Calculated properties

When CuSeO3 (No. 14) is calculated with HSE, the sizes of the largest moments within atomic spheres (Cu) is 0.77 μB. In experiments on CuSeO3 (P21/c), the ordered moment is 0.73 μB (monoclinic, for Cu, 1.5 K, neutron diffraction).

When LuTiO3 (Cc) is calculated with HSE, the sizes of the largest moments within atomic spheres (Ti) is 0.64 μB.

When PtAgH2Cl8 (No. 12) is calculated with HSE, the sizes of the largest moments within atomic spheres (Ag) is 0.42 μB and the sizes of the largest moments within atomic spheres (Cl) is 0.12 μB.

We ran HSE on MnSr2O3Cl (No. 129) and found that its sizes of the largest moments within atomic spheres (Mn) is 3.28 μB and its sizes of the largest moments within atomic spheres (O) is 0.15 μB.